DFT results

Crystal & Space group & System & Functional & Result & lab value \\
\hline
rock-salt lead(II) selenide & Fm-3m & -1% uniaxial strain along [001] & DFT (PBEsol) & volume per atom 28.2 Å³/atom & unstrained PbSe (Fm-3m): volume = 28.67 Å³/atom (298 K, diffraction) \\
chalcopyrite ZnSnAs2 & I-42d & - & PET-OMAD-S (machine-learned potential) & shear modulus (VRH average) 29.08 GPa; modulus of elasticity (Hill average) 74.78 GPa; C11 82.15 GPa; C12 45.30 GPa; C13 45.85 GPa; C33 85.36 GPa & Young's modulus = 97.7 GPa \\
BaMg2Sb2 & P-3m1 & - & PET-MAD-S 1.6 (machine-learned potential) & lattice thermal conductivity (κxx + κyy + κzz)/3 at room temperature 5.782 W/(m K); lattice thermal conductivity perpendicular to the c axis at room temperature 5.795 W/(m K); κph ∥ c at room temperature 5.756 W/(m K); directionally averaged lattice thermal conductivity at room temperature without isotope scattering 5.872 W/(m K) & - \\
MgO & Fm-3m & -0.8% uniaxial strain along [001] & DFT (PBEsol) & lowest zone-center optical phonon frequency (negative if imaginary) 385.2 cm⁻¹ & - \\